Calculated properties

We ran GGA-PBEsol on MgZn4S4Te (I-4m2) and found that its volume per atom is 21.5 Å³ per atom.

When Fe<sub>6</sub>GaMg (No. 123) is calculated with HSE12s (remark: doubtful: it relaxed to a cell whose proportions differ from the given one's by over 8%), the volume per atom is 14.1 Å³ per atom.

We ran GGA-PBEsol on SrCaZr2O6 (P4/mmm) and found that its volume per atom is 14.0 Å³ per atom.

When BaAl2Zr2O8 (P-3) is calculated with GGA-PBEsol, the volume per atom is 17.6 Å³ per atom.

We ran r2SCAN+D3(BJ) on skippenite (Bi2Se2Te) (R-3m) and found that its volume per atom is 30.8 Å³ per atom. Measurements on Bi2Se2Te (R-3m) find a volume of 29.43 Å³/atom (diffraction).

We ran r²SCAN on Ga<sub>3</sub>Mn<sub>2</sub> (No. 83) (alternating spin-up and spin-down (001) planes) and found that its volume per atom is 14.4 Å³ per atom.

When Sc8BiSbTe6 (Fmm2) (-1% uniaxial strain along [010]) is calculated with r²SCAN, the volume per atom is 26.0 Å³ per atom.

When ordered Cs<sub>2.5</sub>Li<sub>0.5</sub>Sb<sub>0.5</sub>As<sub>0.5</sub> (No. 160) is calculated with HSE, the volume per atom is 44.3 Å³ per atom.

When F<sub>6</sub>SrW (No. 225) (starting from the Fm-3m structure) is calculated with r²SCAN, the volume per atom is 21.0 Å³ per atom.

When AgLaSb (No. 194) is calculated with BEEF-vdW, the volume per atom is 27.9 Å³ per atom.

When O<sub>2</sub>Sb<sub>3</sub>Se<sub>3</sub> (No. 139) is calculated with rev-vdW-DF2, the volume per atom is 21.3 Å³ per atom.

When Ni<sub>12</sub>Si<sub>7</sub>Zr<sub>2</sub> (No. 147) (biaxially strained by -3.6% in the (11-20) plane) is calculated with r²SCAN, the volume per atom is 11.8 Å³ per atom.

When LiNaS<sub>2</sub>Zn (No. 156) (biaxially strained by +1.5% in the (0001) plane) is calculated with GGA-PBEsol, the volume per atom is 18.3 Å³ per atom.

When K2SrPbGe2O7 (P3) is calculated with DFT-LDA, the volume per atom is 16.9 Å³ per atom.

When beta-tin(II) sulfide (No. 63) is calculated with vdW-DF-C09, the volume per atom is 23.8 Å³ per atom. In experiments on SnS (Pnma), the volume is 24.31 Å³/atom (diffraction).

When calcium dihydride (No. 136) is calculated with r²SCAN, the volume per atom is 15.7 Å³ per atom. Experiment gives CaH2 (Pnma) a volume of 12.23 Å³/atom (293 K, diffraction).